According to HSE06@PBE, the Ge2SeTe (010) surface in Cm, No. 8 (12.1 Å thick film) has an E_vac − E_CBM of 3.98 eV.
According to PBE+D3(BJ), the MgSn2O5 (001) surface in Cmcm, No. 63 (10.2 Å thick film) has an E_vac − E_CBM of 5.43 eV.
At the GGA-PBE level, a two-dimensional crystal of SnGeTeSe (remark: doubtful) shows an E_vac − E_CBM of 3.66 eV.
At the GGA-PBEsol level, the Ga2AlN3 (11-20) surface in P3m1, No. 156 (9.5 Å thick film) shows an E_vac − E_CBM of 3.89 eV.
At the r²SCAN level, a (110) slab of magnesium metavanadate (MgV2O6) in C2/m, No. 12 (12.7 Å thick film) shows an E_vac − E_CBM of 4.79 eV.
At the HSE level, a two-dimensional crystal of orthorhombic germanium monosulfide in Pnma, No. 62 (1-layer slab) shows an E_vac − E_CBM of 3.04 eV. Measurements on GeS (Pnma) find an electron affinity of 4.11 eV (photoemission ionisation energy minus band gap).
According to PBE+D4, a thin (11-20)-oriented layer of In2PSb (≈9-Å-thick layer, film plane {110} in the underlying cubic frame, outermost Sb exchanged for As) (remark: doubtful: the smearing may have much effect on the result) has an E_vac − E_CBM of 4.16 eV.
At the GGA-PBE level, a thin (001)-oriented layer of hafnia (HfO2) (thickness of about 10 Å, with substitution of the outermost O by S) shows an E_vac − E_CBM of 4.33 eV.
According to PBEsol+D3, a two-dimensional crystal of BiSbSTe2 in R3m, No. 160 (N = 3 layers) (remark: doubtful) has an E_vac − E_CBM of 4.48 eV.
At the r²SCAN level, a two-dimensional crystal of Si5C3 shows an E_vac − E_CBM of 3.31 eV.
According to HSE06@PBE, the (100) surface of Pb3SSeTe in I4mm (8.7 Å film) has an E_vac − E_CBM of 3.75 eV.
At the LDA level, the wurtzite magnesium oxide (10-10) surface in P6_3mc, No. 186 (11.4 Å thick film) shows an E_vac − E_CBM of 2.85 eV. When MgO (Fm-3m) is measured, the electron affinity is 1 eV.
According to GGA-PBEsol, the MgZn4O5 (100) surface in I-4, No. 82 (7.2 Å thick film) has an E_vac − E_CBM of 4.70 eV. Experiment gives Zn0.8Mg0.2O (P63mc) an electron affinity of 3.7 eV (film, UPS and UV-vis Tauc gap).
According to revPBE+D3, the Ga2PAs (100) surface in Pmn2_1, No. 31 (3.9 Å thick film) has an E_vac − E_CBM of 3.40 eV.
According to HSE06@PBE, a sheet of In4TeSeS2 in Pm (2 layers) (remark: doubtful) has an E_vac − E_CBM of 4.75 eV.
At the HSE06@PBE level, a (11-20) slab of magnesium germanium nitride (MgGeN2) in P3m1, No. 156 (6.4 Å thick film) shows an E_vac − E_CBM of 3.63 eV.
According to GGA-PBEsol, the InGaO3 II (10-10) surface (5.8 Å thick film) has an E_vac − E_CBM of 5.02 eV.
At the LDA level, a two-dimensional crystal of BiSb5Se3Te6 in Cm, No. 8 (N = 2 layers) shows an E_vac − E_CBM of 4.48 eV.
At the HSE level, a two-dimensional crystal of Ga4Se3S (remark: doubtful) shows an E_vac − E_CBM of 3.43 eV.
According to r²SCAN, a two-dimensional crystal of Al2TeSe (remark: doubtful) has an E_vac − E_CBM of 3.57 eV.
At the r2SCAN+rVV10 level, a two-dimensional crystal of Sb2SSeTe in R3m, No. 160 (1-layer slab) (remark: doubtful) shows an E_vac − E_CBM of 4.83 eV.
According to HSE06@PBE, the (11-20) surface of GaAl2AsSb2 in P3m1 (6.4 Å film) has an E_vac − E_CBM of 4.57 eV.
At the RPBE level, the CsKF2 (110) surface in P4/mmm, No. 123 (5.8 Å thick film) shows an E_vac − E_CBM of 0.88 eV.
At the RPBE level, a (10-10) slab of lithium hexafluorostannate (Li2SnF6) in P-31m, No. 162 (8.7 Å thick film) shows an E_vac − E_CBM of 3.89 eV.
At the PBE+D3(BJ) level, a sheet of GeS2 in P42/nmc (4 layers) shows an E_vac − E_CBM of 4.51 eV.
At the GGA-PBE level, the (001) surface of SnGe in Pmma (6.3 Å film, hydrogen-capped) shows an E_vac − E_CBM of 4.38 eV.
At the PW91 level, the wurtzite zinc oxide (10-10) surface (8.5 Å thick film) shows an E_vac − E_CBM of 4.72 eV. In the lab, it shows an electron affinity of 4.6 eV ((10-10) face).
At the PBE0@PBE level, a two-dimensional crystal of Ge2AsP in Cm, No. 8 (N = 2 layers) (remark: doubtful) shows an E_vac − E_CBM of 3.49 eV.
According to PBE+D3(BJ), a two-dimensional crystal of 3R-molybdenum disulphide in R3m, No. 160 (N = 3 layers) (remark: doubtful) has an E_vac − E_CBM of 4.35 eV. When MoS2 (P63/mmc) is measured, the electron affinity is 4 eV.
According to GGA-PBE, a (11-20) slab of magnesium silicon nitride (MgSiN2) in P3m1, No. 156 (9.3 Å thick film) has an E_vac − E_CBM of 2.98 eV.
According to GGA-PBEsol, the Ge2Si3 (001) surface in C2/m, No. 12 (H-capped slab of thickness 5.3 Å) has an E_vac − E_CBM of 3.12 eV.
At the HSE level, a two-dimensional crystal of MnBi2Se2Te2 in R-3m, No. 166 (N = 2 layers) shows an E_vac − E_CBM of 4.24 eV.